GGA-PBEsol gives As₃Hg₄Rb (No. 123) (using the CsHg₄As₃ cell parameters) (remark: doubtful: it relaxed to a cell whose proportions differ from the given one's by over 8%) a DOS within ~0.2 eV of E_F of 0.328 states/eV per atom.
GGA-PBE predicts that hexagonal WO3 (P6/mmm) has a C33 of 559.2 GPa and a C44 of 59.06 GPa.
PET-OMat-S+D3(BJ) (machine-learned potential) predicts that Hf2N2O (I4/mmm) has an atomic volume of 17.2 Å³ per atom.
GGA-PBE gives GeNi₂Si (No. 123) an enthalpy of formation of -0.20 eV atom⁻¹.
GGA-PBE gives TiMoN2 (R-3m) (at 12 GPa) a calculated E_gap of 0.00 eV.
PET-MAD-S 1.6 (machine-learned potential) gives CMoNNb (No. 156) (ε_biax = +2.4% in the (0001) plane) an atomic volume of 11.2 Å³ per atom.
Measurements on MoSe2 (2H, P63/mmc) find a highest zone-centre phonon of 353 cm⁻¹ (few layers, film, 2 layers, 300 K, confocal Raman). GFN1-xTB (tight binding) gives 3R-MoSe₂ (No. 160) (under biaxial strain of -3% in the (0001) plane, other dimensions fixed) (remark: doubtful: it relaxed to a cell whose proportions differ from the given one's by over 8%; without LO-TO splitting) a top zone-centre optical mode of 300 1/cm.
r²SCAN predicts that La2Ag3Cu3Al4 (Amm2) (-1.6% uniaxial strain along [010]) has an atomic volume of 18.4 Å³ per atom.
BLYP gives Al₄AsP₃ (No. 160) (shear strain of +2.25% between the [11̄00] and [0001] directions) an average electron effective mass of 0.36 mₑ.
TPSS gives AlGaIn₂P₄ (No. 160) (uniaxially strained by +2.4% along [112̄0]) an average electron effective mass of 0.11 mₑ.
SCAN predicts that Ge₂Mn₂Se₃Te (No. 6) has a net magnetic moment μ of 1.24 μB/atom.
In experiments on Fe3Pt (Pm-3m), the volume is 12.97 Å³/atom (diffraction). SevenNet-0 (machine-learned potential) gives L12 Fe₃Pt (No. 221) an atomic volume of 13.1 Å³ per atom.